Compound  Symmetry  System  Functional  Remark  Result  measured
V2InNa3O8  Pnnm  v_O^0  DFT (r2SCAN)  -  change of the net moment by a vacancy 0.00 μB  -
Zn2MgF6 (201)  P42/mnm  -  DFT (r2SCAN)  -  surface energy 0.8 J/m²  -
BeTe  P42/mnm  -  r²SCAN+rVV10  -  density 4.80 g/cm³; energy above competing phases 76 meV/atom; cohesive energy 3.57 eV/atom  BeTe (F-43m): density 5.09 g/cm³, cohesive energy 661 kJ/mol (heats of formation)
Bi3SbS6  Pm  -  r²SCAN+rVV10  -  computed band gap 1.2 eV  -
PaYb2N3  C2/m  -  DFT (r2SCAN)  the magnetic order is undecided  largest atomic moment 0.36 μB; magnetisation 0.02 T; lead of parallel spins over the best other order 0.0 meV per magnetic atom  -
SrCsSb  P4/nmm  -  r²SCAN+rVV10  -  formation energy -1.0 eV per atom  -
W4RuMg3O16  P-1  -  r²SCAN+U  -  largest atomic moment 0.98 μB; magnetisation 0.00 T; lead of parallel spins over the best other order -80 meV per magnetic atom  -
MoBaO4  Pna21  -  r²SCAN+U  -  bulk modulus 51 GPa  MoBaO4 (scheelite, I41/a): bulk modulus 56 GPa (high-pressure synchrotron powder X-ray diffraction)
YBiO4  P2/c  -  the study of doping limits (r²SCAN, against HSE06's band edges)  -  n-type doping limit below the conduction-band bottom -0.26 eV; p-type doping limit above the valence-band top 1.22 eV  -
Hg2HfSe2  P-3m1  interstitial H  r²SCAN+rVV10  with one Hg atom pushed out of its site  volume that one added H atom takes up -0.3 Å³  -
NbTi4N5  I4/m  compare: mixture  BEEF-vdW  -  formation energy in BEEF-vdW -1.494 eV per atom; spread of the formation energy over BEEF-vdW's ensemble 0.225 eV per atom; spread of the energy above the mixture of its competing phases 8 meV per atom; share of the ensemble in which it lies below the mixture of its competing phases 0.00 %  -
Hf9Mg2LiN12  P-3m1  -  DFT (r2SCAN)  -  volume 11 Å³ per atom  -
Zn2FeRuP4O14  P-1  -  r²SCAN+D4  -  formation energy -2.0 eV per atom  -
ThCr2Si2-type Zn2BaAs2  -  -  r²SCAN+rVV10  -  formation energy -0.8 eV per atom  -
Ge8AsTe  Cmc21  -  r²SCAN+D4  -  formation energy 0.0 eV per atom  -
Al5As3S3 (210)  Pmc21  -  r²SCAN+rVV10  -  surface energy 0.8 J/m²  -
NbTaO5  Pmc21  -  hybrid DFT (HSE06)  -  computed least direct gap 3.38 eV  -
SbAsTe3  P31c  -  r²SCAN+rVV10  -  volume 32 Å³ per atom  -
MgRa2H2S2  P-4m2  -  hybrid DFT (HSE06)  -  computed band gap 3.5 eV  -
NbKO3  P-1  -  DFT (r2SCAN)  -  computed band gap 4.1 eV  -
RuLa5Ge3  Pnma  without spin polarization  DFT (r2SCAN)  -  formation energy -0.8 eV per atom  -
NiRh3  Pmmn  -  DFT (r2SCAN)  -  largest atomic moment 1.05 μB; magnetisation 0.68 T; size of the spin polarisation at Fermi level 7 %; lead of parallel spins over the best other order 16 meV per magnetic atom  -
TiLi2N2  P42/nmc  -  DFT (r2SCAN)  -  net magnetic moment 0.0 μB per atom  -
ReW7Ca7RbO32  P2  -  r²SCANh  -  net magnetic moment 0.0 μB per atom  -